Ca6PAsCl6 (P4/mmm); DFT (PBE) (remark: without LO-TO splitting); highest-frequency Γ mode without LO–TO splitting 279 cm^-1
WB4 (Immm); DFT (r2SCAN); mean density of states in a window of roughly ±0.2 eV centred on EF 0.077 states/eV per atom
Pb2SnTiO6 (P4mm); LAK; atomic volume 13.5 Å3/atom
La-Bi compound La5Bi3 (P63/mcm, no. 193); DFT (PBE) (remark: doubtful); mean density of states in a window of roughly ±0.4 eV centred on EF 1.081 states/eV per atom
Ba2ZrTiO6 (Fm-3m), -2.4% uniaxial strain along [001]; DFT (PBEsol); atomic volume 13.4 Å3/atom
YNi5 (P6/mmm); DFT (PBEsol); enthalpy of formation -0.33 eV atom⁻¹; vs observed: formation enthalpy -204.6 kJ/mol (298 K, experimental value quoted from Pasturel et al.)
barium strontium arsenide BaSrAs (Imm2, no. 44); DFT (PBE); atomic volume 36.5 Å3/atom
NbWC (P3m1); DFT (PBE); mean density of states in a window of roughly ±0.2 eV centred on EF 0.359 states/eV per atom; mean carrier speed at the Fermi energy 6.323 10⁵ m/s
Sr2NbTiO6 (P4/mmm); SevenNet-l3i5 (machine-learned potential) (remark: without LO-TO splitting); highest-frequency Γ mode without LO–TO splitting 596 cm^-1
calcium strontium titanium oxide CaSrTi2O6 (Pmm2, no. 25), biaxially strained by -1% in the (001) plane; r²SCANh; calculated band-gap energy 3.39 eV
Au-Fe compound AuFe (R-3m, no. 166); EAM (force field); atomic volume 14.2 Å3/atom
lead tin selenide PbSnSe2 (R-3m, no. 166); hybrid DFT (HSE06) (remark: doubtful: the step to a band edge, which was taken from another method's bands, may not hold here); calculated band-gap energy 0.00 eV
InGaSSe, isolated sheet; MS2 (remark: doubtful); E_vac − E_VBM 5.97 eV
thallium copper oxide TlCuO (Cmcm, no. 63); DFT-LDA; calculated band-gap energy 0.23 eV
WHfCAl (R3m, no. 160); optB86b-vdW (remark: doubtful: it includes the strain energy of another functional's geometry); enthalpy of formation -0.35 eV atom⁻¹
GeSiN2O (Cc, no. 9); GW (G0W0@PBE); calculated band-gap energy 5.75 eV